DFT results

## scandium(III) sulfate in R-3c, No. 167
DFT (r2SCAN) results
atomic volume: 14.8 Å³ per atom
experiment: volume = 14.46 Å³/atom (diffraction)

## CoNi4Zn2Al3 in P4/mmm, No. 123
DFT (r2SCAN) results
highest magnetic moment on any atom: 0.61 Bohr magnetons
magnetization: 0.00 T
unsigned degree of spin polarisation at E_F: 0.0 %
FM stabilisation energy against the most favourable competing order: -9 meV per magnetic atom

## YF3 in P63/mmc
DFT (r2SCAN) results
formation enthalpy: -4.42 eV/atom
experiment: YF3 (Pnma): formation enthalpy = -1718 kJ/mol (at 298 K)

## Li2HgO2 in R-3m
DFT (r2SCAN) results
atomic volume: 12.4 Å³ per atom

## Ag2CuZrF8 in P-1, No. 2
DFT (r2SCAN) results
formation enthalpy: -2.51 eV/atom

## CeRh3 in Pm-3m, No. 221
DFT-PBE results
atomic volume: 16.7 Å³ per atom
experiment: volume = 16.28 Å³/atom (diffraction)

## cesium europium trichloride in Pnma, No. 62
DFT-PBE results
mass density: 3.62 g cm⁻³
energy relative to the most stable decomposition products: -17 meV per atom
crystal binding energy relative to isolated atoms: 3.68 eV/atom

## strontium tetraborate in Pmn21, No. 31
AFQMC on the volume (against r2SCAN) results
relative AFQMC correction to the equilibrium volume: -0.7 %